First-principles data

We ran r2SCAN+SOC on the (100) facet of YRhBi2 in No. 129 (t_film = 6.8 Å) and found that its γ_surf is 0.7 J/m2.
When an antimony dopant on a tantalum site (Sb_{Ta}) (next to 13 Ta and 1 Te) in a sheet of Ta5Te2 (1/20 substitution) is calculated with r²SCAN, the a-axis length is 3.442 Å, the thickness between the outermost atoms is 9.546 Å, the average distance from the dopant site to its 14 nearest neighbors is 3.125 Å and the relative change in area per atom is -0.945 %.
When a neutral Br interstitial in RuBr3 in P63/mcm (24-atom cell, Ru-rich) is calculated with HSE06 (remark: doubtful: it includes the strain energy of another functional's geometry), the defect formation energy is 2.4 eV.
We ran HSE06 on a (10-11) surface slab of Al (aluminum) (≈11 Å thick, Al → Co substitution at the outermost Al sites) and found that its E_vac − E_F is 4.5 eV.
We ran r²SCAN on a neutral Fr vacancy in FrYO2 in P63/mmc (32-atom cell, from the pure elements) and found that its defect formation energy is 2.3 eV.
We ran r²SCAN on Nb2AsP in No. 5 and found that its a-axis length is 10.75 Å, its b lattice parameter is 11.60 Å, its c is 4.811 Å and its angle between the a and c axes of the conventional cell is 116.5 °.
We ran r²SCAN on the (11-20) surface of ZnSe in R3m (6.0 Å film) and found that its γ_surf is 0.4 J/m2. Measurements on ZnSe (F-43m) find a surface energy of 0.6 J/m² ((110) face, fracture energy, fracture experiments).
We ran r2SCAN+rVV10 on an oxygen dopant on a nitrogen site (O_{N}) (site 6 of 7) in HfTi3Cr3N7 in No. 107 (O doping level: 14.3%) (remark: not the ground state) and found that its electronic DOS in a window of about ±0.4 eV centered on the Fermi energy is 0.372 states/eV per atom, its near-E_F spin polarization is 15.35 %, its total magnetic moment per cell is 8.688 μ_B and its max. atomic spin moment m_s is 2.952 μ_B.
When Ru3Co6Cu5 in No. 156 is calculated with PET-OMat-S (machine-learned potential), the second-order elastic constant C44 is 65.34 GPa and the Poisson's ratio (Hill) is 0.300.
When 2H-barium nickelate in No. 194 is calculated with HSE06, the volume per atom is 13 Å^3/atom. Experiment gives it a volume of 13.20 Å³/atom (diffraction).
When the (100) facet of Ti2VO6 in No. 58 (t_film = 9.3 Å) is calculated with PBEsol+DMFT (remark: doubtful: the cells may differ in a second way, such as a distortion that only some of them made, so their differences needn't come from the stated change), the computed electronic band gap is 0.5 eV.
When a neutral Ba interstitial in K2BaThS4 in P2/m (32-atom cell, from the pure elements) is calculated with r²SCAN, the defect formation energy is 0.9 eV.
We ran HSEsol on Bi substituting for W in WO3 in P-421m (25% Bi) (remark: doubtful) and found that its total magnetic moment per cell is 0.000 μ_B and its max. atomic spin moment m_s is 0.082 μ_B.
When a lead dopant on an indium site (Pb_{In}) in In2GaAs2Sb in No. 119 (1/10 substitution) is calculated with MS-PBEl (remark: doubtful: it includes the strain energy of another functional's geometry), the substitution energy is 1.0 eV.
When the (010) facet of TaMoN in No. 8 (t_film = 7.3 Å) is calculated with r²SCAN, the γ_surf is 2.8 J/m2.
When the (11-20) facet of KLi2LuSb2 in No. 164 (t_film = 6.9 Å) is calculated with PBEsol, the EA is 2.7 eV.
We ran r2SCAN+SOC on a vanadium dopant on a niobium site in Nb4BSi in No. 124 (1/16 substitution) (remark: doubtful: the cells may differ in a second way, such as a distortion that only some of them made, so their differences needn't come from the stated change) and found that its substitution energy is 0.3 eV.
We ran r²SCAN on a lithium dopant on a zinc site (Li_{Zn}) (site 2 of 5) in CaYZn10 in No. 47 (1/20 substitution) and found that its substitution energy is 0.0 eV.
We ran r²SCAN on K2MnSe2 in No. 72 (remark: not the ground state) and found that its max. atomic spin moment m_s is 4.428 μ_B.
When a (100) surface slab of BaGaAlTe4 (around 8 Å in thickness, indices relative to the ordered structure's axes, outermost Te exchanged for S) is calculated with HSE06, the computed direct gap E_g,dir is 3.025 eV.
We ran HSE06 on a carbon dopant on a zinc site (C_{Zn}) in wurtzite zinc sulfide (1/24 substitution) and found that its computed largest energy gap near the Fermi level is 1.587 eV and its computed energy of the lowest unoccupied state relative to the highest occupied state is 1.305 eV. As measured, undoped ZnS (2H, P63mc) has a band gap of 3.91 eV (2 K, gap at Gamma).
When a hafnium dopant on a uranium site (Hf_{U}) in UAgCu4 in No. 216 (1/4 substitution) is calculated with HSE06 (remark: not the ground state; doubtful: the cells may be in different spin or electronic states, so their differences needn't come from the stated change), the electronic DOS in a window of about ±0.4 eV centered on the Fermi energy is 0.374 states/eV per atom and the near-E_F spin polarization is 3.94 %.
We ran r²SCAN on a neutral Ge vacancy (next to 1 Ge and 3 Si) in SnGe4Si9 in R3m (42-atom cell) and found that its electronic DOS in a window of about ±0.4 eV centered on the Fermi energy is 0.141 states/eV per atom.
When Bi substituting for In in antiperovskite La3InO in Pm-3m (1 in 8) is calculated with HSE06 (remark: doubtful), the substitution energy is -0.2 eV.
We ran WC on ZrNb2N in No. 129 and found that its electronic DOS in a window of about ±0.2 eV centered on the Fermi energy is 0.740 states/eV per atom.
We ran HSE06 on Ti2PtNi2 in No. 127 (remark: doubtful: it includes the strain energy of another functional's geometry) and found that its ΔH_f is -0.7 eV atom⁻¹.
When a molybdenum dopant on a magnesium site (Mo_{Mg}) in zinc-blende magnesium selenide (1/27 substitution) is calculated with r2SCAN+D3(BJ), the total magnetic moment per cell is 4 μ_B and the max. atomic spin moment m_s is 2.913 μ_B.
We ran HISS on the (001) surface of YIr4Ge6 in I-42m (8.9 Å film) and found that its computed electronic band gap is 0.0 eV.
When a neutral palladium-on-nickel antisite (Pd_{Ni}) in Pd3NiGe4 in No. 6 (32-site supercell, all Δμ = 0 relative to the elemental phases) is calculated with r²SCAN, the defect formation energy is -0.4 eV.
When SiGe7 in Amm2 is calculated with PBEsol, the computed electronic band gap is 0.0 eV.
When a silicon dopant on an arsenic site (Si_{As}) (site 1 of 4) in Hf3Ni4As4 in No. 1 (1/12 substitution) is calculated with PET-OMAD-S (machine-learned potential), the substitution energy is 0.2 eV.
When Hf substituting for Nb (site 5 of 7) in Nb13Pd3 in Amm2 (1 in 26) is calculated with TM (remark: doubtful: it includes the strain energy of another functional's geometry), the substitution energy is -0.1 eV.